We ran revPBE on GaVC2 (P3m1) and found that its density of states within about 0.4 eV of the Fermi energy is 0.350 states/eV per atom.
When PbZnTe2 (I4/mcm) is calculated with PET-OMAD-S (machine-learned potential) (remark: doubtful), the lowest optical phonon frequency at Γ (imaginary shown as negative) is -95.62 cm⁻¹.
When SiTi (Fm-3m) ((001) in-plane biaxial strain of -1.5%) is calculated with DFT-PBEsol, the lowest optical phonon frequency at Γ (imaginary shown as negative) is 400.1 cm⁻¹.
When TlCu7O4 (C2/m) is calculated with DFT-r2SCAN, the ΔE_f is -0.5 eV/atom.
In experiments on AgPO3 (P21/c), the volume is 13.24 Å³/atom (293 K, diffraction). We ran SevenNet-l3i5 (machine-learned potential) on silver metaphosphate (R3m) and found that its average volume per atom is 15 A^3/atom.
When Rh3O4 (Fd-3m) is calculated with DFT-PBEsol, the average volume per atom is 11 A^3/atom.
In experiments on BaSrTi2O6 (alloy, Pm-3m), the smallest direct gap is 3.96 eV (film, optical transmittance). We ran HSEsol on BaSrTi2O6 (Pm) and found that its computed lowest direct band-gap energy E_dir is 3.811 eV.
When InGa3Sb4 (P3m1) ((0001) in-plane biaxial strain of +3%) is calculated with PBEsol+D3(BJ), the average volume per atom is 30 A^3/atom.